| crystal | space group | system | functional | remark | result | expt. |
|---|---|---|---|---|---|---|
| α-Ta2C | P-3m1 | +1% biaxial strain in the (0001) plane | GGA-PBEsol | - | lattice constant a 3.129 Å; lattice constant c 4.896 Å; density 14.96 g/cm³; mean distance to the nearest neighbour 2.189 Å; shortest distance from Ta to its first shell of neighbours 2.189 Å; longest distance from Ta to its first shell of neighbours 2.189 Å | unstrained Ta2C (P-3m1): a = 3.097, c = 4.94 Å, density = 15.1 g/cm³ (298 K) |
| wurtzite ZnS | - | -3% uniaxial strain along [1-100] | HSE06@PBE | - | calculated smallest direct gap 3.134 eV | unstrained ZnS (2H, P63mc): band gap = 3.91 eV (2 K, gap at Gamma) |
| orthorhombic Ba₂FeVO₆ | #25 | -3% biaxial strain in the (100) plane | PET-OMat-S (machine-learned potential) | - | volume 12.9 Å³ per atom | - |
| orthorhombic FeAsCl | #31 | - | GGA-PBE | - | lowest optical phonon at the zone centre (negative if imaginary) 107.5 cm⁻¹ | - |
| Ti3Te4 | C2/m | -0.5% biaxial strain in the (001) plane | PET-OMat-S (machine-learned potential) | - | volume 24.3 Å³ per atom | - |
| monoclinic In₃Se₂S | #8 | - | DFT-LDA | - | volume 27.2 Å³ per atom | - |
| CsSn2Cl5 | I4/mcm | +1% biaxial strain in the (001) plane | GGA-PBE | - | energy relative to the unstrained cell 0.305 meV/atom; mean in-plane stress, positive in tension 0.233 GPa | - |
| Sr2TiNbO6 | P4/mmm | +2.25% biaxial strain in the (001) plane | GGA-PBE | - | density of states within about 0.2 eV of the Fermi level 0.220 states/eV per atom; energy relative to the unstrained cell 13.51 meV/atom; mean in-plane stress, positive in tension 7.446 GPa | - |
| orthorhombic ordered Hf₀.₂₅Zr₀.₇₅O₂ | #25 | +3% biaxial strain in the (010) plane | PET-OMat-S (machine-learned potential) | - | energy relative to the unstrained cell 14.38 meV/atom; mean in-plane stress, positive in tension 5.778 GPa | - |
| tetragonal Pb₂HfZrO₆ | #107 | -1% biaxial strain in the (110) plane | GGA-PBEsol | - | volume 14.0 Å³ per atom | - |
| tetragonal PbAs₂Ta₂O₉ | #139 | - | GGA-PBE | - | formation energy -1.86 eV per atom | - |
| nickeline (NiAs) | P63/mmc | - | DFT-LDA | - | density of states within about 0.2 eV of the Fermi level 0.546 states/eV per atom | - |
| monoclinic GaNbO₄ | #12 | +1.5% biaxial strain in the (010) plane | GGA-PBEsol | - | volume 12.7 Å³ per atom | unstrained GaNbO4 (C2): volume = 12.59 Å³/atom (diffraction) |
| rhombohedral HfMoCN | #160 | - | SevenNet-0 (machine-learned potential) | - | lowest optical phonon at the zone centre (negative if imaginary) 60.96 cm⁻¹ | - |
| tetragonal InNaO | #123 | +2% biaxial strain in the (001) plane | rev-vdW-DF2 | - | density of states within about 0.2 eV of the Fermi level 0.227 states/eV per atom; mean Fermi velocity 5.367 10⁵ m/s; energy relative to the unstrained cell 3.566 meV/atom; mean in-plane stress, positive in tension 1.596 GPa | - |
| HgZnTe2 | R3m | - | PET-MAD-S 1.6 (machine-learned potential) | - | elastic constant C44 16.07 GPa; Poisson's ratio (Hill average) 0.319; longitudinal speed of sound in a polycrystal 3.120 km/s; transverse speed of sound in a polycrystal 1.607 km/s; elastic Debye temperature 168.9 K | - |
| hexagonal WBiBr | #187 | - | PBE+D3(BJ) | - | formation energy 0.43 eV per atom | - |
| Li6Mg5Al | P3m1 | - | PET-MAD-S 1.6 (machine-learned potential) | - | volume 20.1 Å³ per atom | - |
| tetragonal RuCoAl₂ | #123 | - | DFT-LDA | - | lowest optical phonon at the zone centre (negative if imaginary) 185.6 cm⁻¹ | - |
| trigonal TaNbN | #156 | on the lattice of TaNbC | GGA-PBE | - | mean distance to the nearest neighbour 2.192 Å; mean distance from the N site to its 6 nearest neighbours 2.195 Å | - |
| L12 Pt₃Sn | #221 | - | r²SCAN | - | lattice constant a 4.030 Å; density 17.87 g/cm³; mean distance to the nearest neighbour 2.849 Å; shortest distance from Sn to its first shell of neighbours 2.849 Å; longest distance from Sn to its first shell of neighbours 2.849 Å | a = 4.01 Å (L1_2, 298 K) |
| SiO2 | C2/c | -1.5% uniaxial strain along [100] | r²SCAN | - | longest distance from O to its first shell of neighbours 1.616 Å | - |
| tetragonal Sr₂IrCoO₆ | #87 | - | optB88-vdW | doubtful: it includes the strain energy of another functional's geometry | formation energy -2.05 eV per atom | - |
| rock-salt SiC | - | - | GGA-PBE | - | elastic constant C44 298.0 GPa; Poisson's ratio (Hill average) 0.183; longitudinal speed of sound in a polycrystal 11.29 km/s; transverse speed of sound in a polycrystal 7.034 km/s; elastic Debye temperature 1138 K | SiC (3C, F-43m): Debye temperature = 1200 K; SiC (6H, P63mc): Poisson's ratio = 0.17; SiC (phase not stated): longitudinal speed of sound = 12099 m/s, or 12.099 km/s (ceramic), transverse speed of sound = 7700 m/s (ceramic, hot-pressed) |